First-principles data

At the PBE+D3(BJ) level, trigonal MoTiS2Se2 (P3m1, #156) shows an electronic density of states near the Fermi level (within about 0.4 eV) of 0.292 states/eV per atom.

At the EAM (force field) level, rhombohedral AgNi(10-10) surface (R-3m, #166) (6.2 Å film) shows a surface energy σ of 1.09 J m-2.

According to PBE0, trigonal ordered Sc0.5Ga0.5N (P3m1, #156) has a theoretical energy gap of 4.02 eV.

According to rev-vdW-DF2, a nanosheet of tetragonal CoFeTe2 (P-4m2, #115) (2 layers) (remark: doubtful) has an electron work function of 4.18 eV.

At the DFT-PBE level, neutral antimony on the nickel site (site 2 of 2) in rhombohedral InSbNi2O6 (R3, #146) (40-atom cell, from the pure elements) (remark: not the ground state) shows a formation enthalpy of 1.12 eV.

At the DFT-PBEsol level, sulfur replacing fluorine in elpasolite YNaCs2F6 (8.33% S) shows a net μ_spin per cell of 1 μB and a highest spin magnetic moment among all atomic sites of 0.955 μB.

At the HSE06@PBE level, a nanosheet of epsilon-InSe (P-6m2, #187) (2 layers) shows a theoretical energy gap of 1.68 eV. When InSe (P-6m2) is measured, the optical gap is 2.84 eV (film, 1 layer, 300 K, photoluminescence).

At the DFT-PBEsol level, a neutral Ti vacancy in Rb4TiSe4 (P-43m) (36-atom cell, from the pure elements) shows a formation enthalpy of 7.17 eV.